Calculated properties

We ran MACE-MPA-0 (machine-learned potential) on rhombohedral ZnTlAs3O6 [R3] and found that its V/N is 19.0 Å³/atom.

When rhombohedral PtSe2 (platinum diselenide) [R-3m] (P = 0.5 GPa) is calculated with optB88-vdW, the V/N is 23.1 Å³/atom. Experiment gives PtSe2 (P-3m1) at ambient pressure a volume of 20.18 Å³/atom (diffraction).

We ran r2SCAN on MgMoO4 [I41/amd] and found that its V/N is 12.5 Å³/atom. Measurements on MgMoO4 (C2/m) find a volume of 13.23 Å³/atom (293 K, diffraction).

We ran r2SCAN on tetragonal Sc2ZrZn [P4/mmm] and found that its ΔH_f is -0.21 eV/atom.

We ran RPA@r2SCAN on tetragonal Zn2AgGa [P4/mmm] and found that its ΔH_f is 0.01 eV/atom.

We ran LAK on GaAl3As2BiSb [Cm] and found that its effective mass of electrons is 0.12 m₀.

We ran PBEsol on NaBa2TlI6 [R3] and found that its G_VRH is 2.97 GPa, its polycrystalline Young's modulus (Hill) is 8.30 GPa, its elastic stiffness coefficient c11 is 18.75 GPa, its elastic stiffness coefficient c12 is 13.54 GPa and its elastic stiffness coefficient c13 is 11.72 GPa.

When monoclinic ordered BaSi0.5Ge0.5O3 [P21] is calculated with rigid-ion Morse (force field), the incompressibility is 37 GPa.

When 1T-hafnium disulfide [P-3m1] (P = 8 GPa) is calculated with PET-OMAD-S+D3(BJ) (machine-learned potential), the lowest zone-center optical phonon frequency (negative if imaginary) is 181.2 cm^-1.

We ran LDA on rhombohedral Sb2S2Te [R-3m] (under biaxial strain of +1.5% in the (0001) plane) and found that its calculated lowest direct bandgap is 0.714 eV.

When tetragonal BaGaAlSe4 [P4/nbm] (under biaxial strain of +1.5% in the (001) plane) is calculated with r2SCAN, the V/N is 30.0 Å³/atom.

When monoclinic CaCu2Sn2 [C2/m] (-0.5% uniaxial deformation along [001]) is calculated with BLYP, the density of states within about 0.2 eV of the Fermi energy is 0.424 states/eV per atom.

When cubic NbPtCu4 [F-43m] (under biaxial strain of +1.6% in the (110) plane) is calculated with HSE06, the calculated E_gap is 0.00 eV.

We ran r2SCAN on trigonal Cr2WRh9 [P-3m1] and found that its net spin moment is 0.31 μB per atom.

When monoclinic PbCd3Se2S2 [C2] is calculated with LDA, the ΔH_f is -0.51 eV/atom.

When monoclinic KNaAl2Po3Te [C2] is calculated with LDA, the ΔH_f is -0.60 eV/atom.